| crystal | symmetry | method | volume per atom [Å3/atom] | observed |
|---|---|---|---|---|
| TlCa6La5Ga18O6S36 | P1 | HSE06 | 22.1 | - |
| K5Pb3AuI12 | Pm | r2SCAN | 48.2 | - |
| aluminium phosphide | P6₃cm | r2SCAN | 31.0 | - |
| Cd₃Mg₅TlSe₉ | P1 | HSEsol | 27.3 | - |
| calcium sulphate | I4₁/a | r2SCAN | 11.4 | CaSO4 (Cmcm): volume 12.73 Å³/atom (diffraction) |
| Sn₂Zn₉Ni₁₂Ge | Cm | r2SCAN | 12.3 | - |
| Nb₂Se₃ | P6̄2c | r2SCAN+rVV10 | 20.7 | Nb2Se3 (P21/m): volume 20.02 Å³/atom (diffraction) |
| ZrTeF₂ | P4/nmm | r2SCAN | 18.3 | - |
| yttrium orthovanadate | I4₁/amd | HSE06 | 13.2 | volume 13.28 Å³/atom (diffraction) |
| MoW₁₂Ta₃N₂₄ | P6₃/mcm | r2SCAN | 11.2 | - |
| SnB4O7 | P2/c | r2SCAN | 12.7 | - |
| barium borate | Aea2 | r2SCAN+rVV10 | 13.8 | BaB2O4 (R3c): volume 13.92 Å³/atom (323 K, diffraction) |
| KInSe | Cmcm | r2SCAN+rVV10 | 30.8 | - |
| Cr₃FeLi₂O₈ | C2/m | r2SCAN | 9.8 | - |
| FeTaO4 | P-421m | r2SCAN | 11.1 | - |
| KIn6As5Te2 | P-4m2 | r2SCAN | 30.8 | - |